* wurtzite InP [P6_3mc]: GW (G0W0 from r2SCAN) computed band gap 1.46 eV; vs expt.: InP (P63mc): band gap 1.42 eV (nanostructure, 300 K, photoluminescence)
* monoclinic YInCl4 [C2/c]: r2SCAN+rVV10 crystallographic density Dx 3.30 g/cc, decomposition energy (negative if stable) 25 meV/atom, cohesive energy Ec 4.17 eV/atom